zinc blende InAs (F4̄3m), (110) facet, t_film = 17.2 Å by HSE06 -> ionization potential (IP) 5.21 eV [experimental value: ionisation energy = 5.42 eV ((110) face)]
SiP, two-dimensional crystal by PBE+D4 -> ionization potential (IP) 5.76 eV
ordered MoS₁.₅Se₀.₅ (P2₁/m), two-dimensional crystal, 1 layer thick by LDA (remark: doubtful) -> ionization potential (IP) 6.24 eV
Li₂GeO₃ (Cmc2₁), (100) facet, t_film = 14.5 Å by PBE -> ionization potential (IP) 6.24 eV
SrPbPI (R3m), two-dimensional crystal, 1 layer thick by rev-vdW-DF2 (remark: doubtful) -> ionization potential (IP) 6.28 eV
ordered Ge₀.₅Si₀.₅O₂ (C222₁), (110) facet, t_film = 15.2 Å by HSE06@PBE -> ionization potential (IP) 9.63 eV
cassiterite (SnO₂), (001) facet, t_film = 6.4 Å by PBEsol -> ionization potential (IP) 6.95 eV [experimental value: SnO2 (P42/mnm): ionisation energy = 7.9 eV (valence band maximum relative to vacuum)]
rock salt MgO, (001) facet, t_film = 8.4 Å by PBEsol -> ionization potential (IP) 5.28 eV [experimental value: MgO (Fm-3m): ionisation energy = 9.1 eV (UPS)]
elpasolite K₂NaAlF₆, (110) facet, t_film = 5.7 Å by r2SCAN+D3(BJ)-ATM -> ionization potential (IP) 7.76 eV
ordered PbTe₀.₅S₀.₅ (R3̄m), (112̄0) facet, t_film = 10.9 Å by r2SCAN -> ionization potential (IP) 4.58 eV
MgSiO₃ (C2/m), (001) facet, t_film = 22.2 Å by PBE -> ionization potential (IP) 6.02 eV
LiNbO₃, slab model of the (0001) surface, with a thickness of about 9 Å by PW91 -> ionization potential (IP) 6.81 eV
SiGe3 (P3m1), (11-20) surface, 8.0 Å film, hydrogen-capped by PBE -> ionization potential (IP) 4.74 eV
MgCd3O4 (Cm), (010) surface, 5.3 Å film by r2SCAN -> ionization potential (IP) 5.88 eV
ZnSn2O5 (Cmcm), (001) surface, 5.1 Å film by PBE -> ionization potential (IP) 6.02 eV
chalcopyrite AgInSe₂, (110) facet, t_film = 6.4 Å by LDA -> ionization potential (IP) 5.72 eV
Mg6SiGe2 (Immm), (100) surface, 9.1 Å film by PBE -> ionization potential (IP) 3.82 eV
ordered In₀.₆Ga₀.₄P₀.₆As₀.₄ (Imm2), (010) facet, t_film = 4.1 Å by PBEsol -> ionization potential (IP) 4.94 eV
PbSnO₂ (Imma), (110) facet, t_film = 3.9 Å by PBE -> ionization potential (IP) 4.91 eV
BiSb (R3m), (112̄0) facet, t_film = 13.3 Å by HSEsol -> ionization potential (IP) 4.73 eV
wurtzite AlSb (P63mc), (11-20) surface, 6.5 Å film by r2SCAN -> ionization potential (IP) 5.31 eV [experimental value: AlSb (F-43m): ionisation energy = 5.2 eV]
CuPt-ordered InAs₀.₅Sb₀.₅ (R3m), (112̄0) facet, t_film = 4.5 Å by HSE06 -> ionization potential (IP) 5.35 eV
Sn₂GeSeTe₂ (P3m1), (112̄0) facet, t_film = 8.5 Å by revPBE -> ionization potential (IP) 4.44 eV
ScAl₂N₃ (P3̄m1), (0001) facet, t_film = 12.7 Å by BLYP -> ionization potential (IP) 3.64 eV